Formula  Space group  System  measured  Theory  Remark  Result
rhombohedral ordered In0.5GaAl0.5O3  R3  -  -  GW (G₀W₀@PBE)  -  theoretical smallest direct gap 4.658 eV
trigonal SrBa2O3  P-3m1  P = 4 GPa  -  GGA-PBE  -  theoretical band gap 2.31 eV
In3BP4  P-43m  at 1 GPa  -  HSE06@PBE  -  theoretical band gap 1.10 eV
beta-K2CO3  C2/c  -  K2CO3 (P21/c): volume 15.71 Å³/atom (diffraction)  SevenNet-0 (machine-learned potential)  -  volume 16.4 Å³/atom
orthorhombic VTa3O10  Amm2  biaxially strained by +1.6% in the (001) plane  -  r²SCAN  -  lattice constant a 7.110 Å; lattice constant b 7.139 Å; lattice constant c 9.156 Å; density 5.387 g/cm³; mean distance to the nearest neighbour 1.817 Å; shortest distance from Ta to its first shell of neighbours 1.850 Å
tetragonal Sn7Ir5  I4mm  ε = +3% along [001], all other strain components zero  -  GGA-PBE  -  energy relative to the unstrained cell 11.51 meV/atom; uniaxial stress, positive in tension 5.941 GPa
ScInY2O6  R3  -  -  PET-OMat-S (machine-learned potential)  -  volume 13.6 Å³/atom
Zn2GaAl3O8  Cm  -1.5% biaxial strain in the (010) plane  -  LDA  -  mean electron effective mass 0.33 m_e
tetragonal CdPbF4  P4/mmm  +1.5% [110] uniaxial strain  -  GGA-PBE  -  theoretical smallest direct gap 3.505 eV
monoclinic Ti2ZrN3  C2/m  atomic ordering with Immm symmetry  -  r²SCAN  -  density of states within about 0.4 eV of the Fermi level 0.417 states/eV per atom
rhombohedral Hf2InSc2N5  R-3m  -  -  r²SCAN  -  theoretical band gap 0.48 eV
trigonal rubidium iron molybdate (RbFeMo2O8)  P-3m1  -  -  PBE+U  -  formation energy -2.08 eV/atom
Ru3PtIrSi5  P4mm  -  -  optB86b-vdW  -  density of states within about 0.2 eV of the Fermi level 0.380 states/eV per atom
orthorhombic AlCuNiMo  Pmmm  biaxially strained by +0.5% in the (001) plane  -  GGA-PBEsol  -  lattice constant a 3.676 Å; lattice constant b 3.716 Å; lattice constant c 3.775 Å; density 7.897 g/cm³; mean distance to the nearest neighbour 2.613 Å; shortest distance from Cu to its first shell of neighbours 2.613 Å
orthorhombic PdCoFe6  Amm2  fixed Fe6CoNi cell  -  GGA-PBE  -  density of states within about 0.2 eV of the Fermi level 0.906 states/eV per atom; spin polarisation near the Fermi level -33.91 %; largest spin moment on one atom 2.607 μB
monoclinic In2B2AlP5  Cm  -  -  SevenNet-l3i5 (machine-learned potential)  without LO-TO splitting  highest zone-center phonon frequency 723 cm-1